Within AFQMC, lithium cyanide (LiCN) (space group Pmmn) is found to have a cohesive energy (E_coh) of 5.022 eV atom⁻¹. Within LDA, CuRu₅W₂ (space group Amm2) is found to have a density of states within about 0.2 eV of the Fermi energy of 0.813 states/eV per atom. Within HSE06, Fe5Co6In (space group Immm) (+1.6% biaxial strain in the (001) plane) is found to have a computed Eg of 0.00 eV. Within PBEsol+SOC, CdVBr₄ (space group C2/m) (↑↑↓ spin order) is found to have a maximum spin magnetic moment on a single atom of 2.578 μB, a maximum absolute site-resolved orbital moment m_orb of 0.017 μB and a relative energy (FM start = 0) of -2.832 meV per V atom. CuLuP₂ (space group P4/nmm) was studied in PBEsol, where its density of states within about 0.2 eV of the Fermi energy equals 0.193 states/eV per atom. Co₂Ce₂SiGeH₂ (space group P4mm) was studied in PBEsol+SOC, where its computed Eg equals 0.00 eV. Measurements on unstrained C6F4I2 (P21/c) find a volume of 17.39 Å³/atom (180 K, diffraction). Within HSE06+D3, C₆F₄I₂ (space group P2₁/c) ((001) in-plane biaxial strain of +1%) is found to have an average volume per atom of 18.8 A^3/atom. Within PBEsol, GaCo₂BaAs (space group Cmme) (moments aligned ferromagnetically) is found to have a density of states within about 0.4 eV of the Fermi energy of 0.732 states/eV per atom, a spin polarization near the Fermi level of 2.12 % and a maximum spin magnetic moment on a single atom of 0.256 μB. Within B3LYP, AlBiLa₂O₆ (space group I4/m) is found to have an E_onset (α = 10 μm⁻¹) of 4.834 eV, a reflectance at 589 nm of 13.92 %, an index of refraction at 589 nm of 2.190, an optical constant k at λ = 589 nm of 0.000, an index of refraction at 193 nm of 2.996 and an optical constant k at λ = 193 nm of 1.168. Within HSEsol, a sheet of ordered SnSe₀.₇₅Te₀.₂₅ (lattice parameters set to Ge₄Se₃Te values) (remark: doubtful: the cells may differ in a second way, such as a distortion that only some of them made, so their differences needn't come from the stated change) is found to have a computed Eg of 0.53 eV. CuIr₆Fe (space group P4/mmm) (-2.4% uniaxial deformation along [110]) was studied in r2SCAN, where its average volume per atom equals 13.6 A^3/atom. Within r2SCAN, Bi₅AlBa₂ (space group I4mm) is found to have a K0 of 29 GPa. AlCd₂AgSe₄ (space group Cm) (uniaxial [100] strain of +3%, laterally clamped) was studied in AM05, where its computed lowest direct band-gap energy E_dir equals 0.155 eV. Within LDA, MgHCl (space group P63/mmc) is found to have a computed lowest direct band-gap energy E_dir of 2.650 eV. Within r2SCAN, Al₅Cu₄Mn (space group P4/mmm) ((100) in-plane biaxial strain of -0.75%) (remark: doubtful) is found to have a density of states within about 0.2 eV of the Fermi energy of 0.272 states/eV per atom. MgCd₃O (space group Pm3̄m) was studied in HSE06, where its average volume per atom equals 20.3 A^3/atom.